First-principles data

crystal, symmetry, case, experimental value, method, remark, result
Ca1 Na2 S1 Sn1 Te3, Cm, -, -, PET-OMat-S (machine-learned potential), -, modulus of rigidity (Hill average) 5.35 GPa; E_Hill 14.77 GPa; ν_H 0.380; aggregate compressional wave velocity V_P 2.869 km s⁻¹; S-wave velocity of the polycrystalline material 1.261 km s⁻¹; Debye temperature derived from elastic moduli 125.8 K
Al1 Mg2 Rh4 Si1, P4/mmm, -, -, MACE-MPA-0 (machine-learned potential), -, elastic stiffness coefficient c44 88.34 GPa; ν_H 0.281; aggregate compressional wave velocity V_P 6.108 km s⁻¹; S-wave velocity of the polycrystalline material 3.369 km s⁻¹; Debye temperature derived from elastic moduli 464.8 K
B2 N1 P1, P3m1, -, -, r2SCAN, -, calculated band gap 0.67 eV
C5 Mo1 Si3 W1, R3m, -, -, PET-OMat-S (machine-learned potential), -, bulk elastic modulus 212 GPa
Cd1 O3 Sr2, P-3m1, using the Ca2CdO3 cell parameters, -, EV93, -, calculated minimum direct band gap 3.697 eV
Cs4 Sb2 Zn1, R-3m, -, -, PET-MAD-S 1.6 (machine-learned potential), -, atomic volume 53.4 Å³ per atom
Os2 Si1 Ti1, Fm-3m, -, -, PET-MAD-S 1.6 (machine-learned potential), -, E_form -0.74 eV atom⁻¹
Cl6 Cu2 Ge1, R-3, -, -, HSE06+D3, -, ρ 3.433 g/cc; mean nearest-neighbour distance 2.262 angstrom; lattice parameter a 6.248 angstrom; c-axis length 17.70 angstrom; mean distance between the germanium site and the 6 closest atoms 2.315 angstrom
Ba1 Li1 P1, P63/mmc, -, -, HSE06, -, calculated band gap 1.70 eV
fluorite CdF2, Fm-3m, -, "highest zone-centre phonon = 315 cm⁻¹ (300 K, Raman scattering)", r2SCAN+D3(BJ), without LO-TO splitting, top zone-centre optical mode 318 1/cm
β-SrCN2, -, at a pressure of 4 GPa, -, LDA, -, electron effective mass 0.57 mₑ
Ge1 Pb1 Se8 Sn2, P2/m, shear strain of +4.5% between the [100] and [010] directions, -, HSE06, -, DOS within ~0.4 eV of E_F 0.401 states/eV per atom